Computed values

| Crystal | Symmetry | System | Theory | Remark | Result | measured |
|---|---|---|---|---|---|---|
| RbKAuAs (rubidium potassium gold arsenide) | P21/m | - | GGA-PBEsol | - | lowest optical phonon frequency at Γ (imaginary shown as negative) 43.58 1/cm | - |
| HfTiC (hafnium titanium carbide) | Pmn21 | - | BEEF-vdW | - | computed band gap 0.00 eV | - |
| ZrPbS3Se | Cmc21 | - | HSE06+D3(BJ) | - | average electron effective mass 0.57 m0 | - |
| antimonselite (Sb2Se3) | - | under biaxial strain of -1% in the (010) plane | HSE06+D3 | - | volume 27.2 Å3/atom | unstrained Sb2Se3 (Pnma): volume = 27.09 Å³/atom (diffraction) |
| ScZnCoGa | F-43m | - | SevenNet-0 (machine-learned potential) | without LO-TO splitting | highest Γ-point phonon frequency 232 1/cm | - |
| CaCoMnGe2 (calcium cobalt manganese germanide) | I-4m2 | under biaxial strain of +1.5% in the (001) plane | GGA-PBEsol | - | magnetic moment per atom 0.44 μB/atom | - |
| BaMgTeSe | Pm | - | PBEsol+D3(BJ) | - | E_f -1.40 eV per atom | - |
| KCaI3 (potassium calcium iodide) | R-3 | - | GGA-PBEsol | - | average electron effective mass 0.31 m0 | - |